HfZrLiAg (space group P4mm); r2SCAN+SOC; density of states N(E) averaged over approximately EF ± 0.2 eV: 0.405 states/eV per atom
WTiS2Se2 (space group #160); DFT (r2SCAN) (remark: doubtful: it includes the strain energy of another functional's geometry); formation energy from the elements: -1.00 eV/atom
Zr2Co (space group #139); N12; calculated energy gap: 0.00 eV [expt.: Zr2Co (I4/mcm): band gap = 0 eV (a metal, no gap)]
PtAlSn (space group #216); DFT (LDA); atomic volume: 19.0 A^3/atom